Formula  Symmetry  Case  experimental value  Theory  Atomic volume [A^3/atom]
Ag$_{4}$PdSr  #187  -  -  r2SCAN  20.8
NaNCO  #148  -  -  AM05  19.1
ZrSeTe  #12  +1.6% uniaxial deformation along [100]  -  rVV10  29.2
PdNbGe  #107  -  -  PBEsol  15.5
Rb2CdGeS4  I-4  -  -  SCAN  28.3
ZnCdBe$_{2}$Te$_{4}$  #156  -  -  PBEsol  26.4
Cd5Ag  P-6m2  -  -  HISS  20.6
SnHgCu$_{2}$Se$_{3}$Te  #8  -1% (010) biaxial strain  -  LDA  25.1
wurtzite InP  -  -1.5% (10$\bar{1}$0) biaxial strain  unstrained InP (F-43m): volume = 25.27 Å³/atom (diffraction)  Vashishta (force field)  25.4
ordered In$_{0.5}$Ga$_{0.5}$Te  #156  -  -  rVV10  34.3
GaPt$_{2}$LaGe  #107  -  -  LDA  18.8
GaO  #216  -  -  SCAN  13.7
BAl$_{2}$N$_{3}$  #44  -  -  r2SCAN+D3(BJ)-ATM  8.8
CoNiCuSn2  P3m1  -2% biaxial strain in the (11-20) plane  -  r2SCAN  15.2
Rh$_{2}$Ta  #65  -0.8% (001) biaxial strain  -  HSEsol+SOC  14.3
berndtite (SnS$_{2}$)  #164  at p = 4.5 GPa  -  rev-vdW-DF2  20.7